Computed values

SiGe in P63/mmc by GFN1-xTB (tight binding) => DOS near EF (about ±0.2 eV) 0.495 states/eV per atom, average Fermi velocity 6.307 10⁵ m/s, ΔE (vs. R-3m phase) 371.1 meV atom⁻¹
ferroelectric sodium nitrite by WC (remark: doubtful: it includes the strain energy of another functional's geometry) => enthalpy of formation -0.92 eV atom⁻¹; vs experiment: formation enthalpy = -359 kJ/mol (rhombic, 298 K)
trigonal ordered Mg0.5Cd0.25Zn0.25O in P3m1, applied [1-100]–[0001] shear of +6.75% by GW (G₀W₀@PBE) => theoretical energy band gap 2.05 eV
monoclinic Bi3Se4Br in C2/m, uniaxially strained by +0.8% along [010] by GFN1-xTB (tight binding) => average volume per atom 25.2 Å³/atom
orthorhombic Zr2MgO5 in Cmcm, (001)-plane biaxial strain: +0.75% by PBEsol => energy relative to the unstrained structure 1.395 meV atom⁻¹, mean in-plane stress σ∥ (positive = tensile) 2.486 GPa
hexagonal TiNbTaN3 in P-62c by PBEsol => DOS near EF (about ±0.4 eV) 0.254 states/eV per atom, energy relative to the ordered P-6 structure -10.33 meV atom⁻¹
PbSe in P63/mmc by rev-vdW-DF2 => bulk modulus B 48 GPa; vs experiment: PbSe (cubic, Fm-3m): bulk modulus = 54 GPa (from single-crystal elastic constants)
B2 RuSc in Pm-3m, under 6 GPa by PBEsol => theoretical energy band gap 0.00 eV
monoclinic ordered InTe0.25Se0.375S0.375 in Pm by PBE+D3(BJ) => a-axis lattice constant 6.969 Å, b 4.041 Å, c lattice constant 16.78 Å, ρ 5.296 g cm⁻³, mean distance to the closest neighbouring atom 2.614 Å, ∠(a, c) of the conventional cell 90.64 °
rhombohedral Cu2Co8TaTi in R3m, uniaxially strained by -1% along [0001] by EAM (force field) => average volume per atom 12.5 Å³/atom
monoclinic germanium oxide (GeO2) in C2/c, (001)-plane biaxial strain: +0.5% by PET-OMAD-S (machine-learned potential) => energy relative to the unstrained structure 0.168 meV atom⁻¹, mean in-plane stress σ∥ (positive = tensile) 0.330 GPa
orthorhombic IrRu2MoO8 in Imm2, under 10 GPa by SevenNet-l3i5 (machine-learned potential) => average volume per atom 10.7 Å³/atom
trigonal SnTlRbF6 in P3m1 by PBE (remark: doubtful) => average electron effective mass 1.12 m_e
monoclinic VCrS4 in P2/m, (001)-plane biaxial strain: -4.5% by optB88-vdW => largest atomic spin magnetic moment 1.312 Bohr magnetons
1T-titanium(IV) sulfide, (0001)-plane biaxial strain: +2% by LDA => lowest zone-centre optic mode frequency (negative when imaginary) 176.6 cm^-1
ZrSi2-type titanium digermanide by PBEsol => average volume per atom 15.7 Å³/atom; vs experiment: TiGe2 (Fddd): volume = 15.97 Å³/atom (diffraction)
trigonal InB2N3 in P3m1, uniaxially strained by -2.4% along [0001] by HSEsol => theoretical minimum direct energy gap 1.282 eV
tetragonal Fe15Lu5C4 in P4/mmm by PBE => enthalpy of formation -0.06 eV atom⁻¹
monoclinic MgSr2B2S6 in C2/m by SevenNet-l3i5 (machine-learned potential) => lowest zone-centre optic mode frequency (negative when imaginary) 34.53 cm^-1
monoclinic HgPSe3 in C2/m by vdW-DF-cx => average volume per atom 25.3 Å³/atom; vs experiment: HgPSe3 (C2/c): volume = 25.06 Å³/atom (diffraction)
RbAlO2 in Pna21, -3% biaxial strain in the (001) plane, other dimensions held by PBE => average electron effective mass 0.39 m_e
Sr2ZrTiO6 in Amm2 by PBEsol => a-axis lattice constant 7.941 Å, b 5.730 Å, c lattice constant 5.792 Å, ρ 5.171 g cm⁻³, mean distance to the closest neighbouring atom 2.063 Å, smallest separation between any titanium atom and another atom 1.853 Å
monoclinic ordered W0.25Mo0.75SSe in Pm, (001)-plane biaxial strain: -1% by rev-vdW-DF2 => average volume per atom 18.9 Å³/atom
orthorhombic ordered Ta0.5Nb0.5GeSi2 in Pmmm, under 2.5 GPa by PBEsol => average volume per atom 15.6 Å³/atom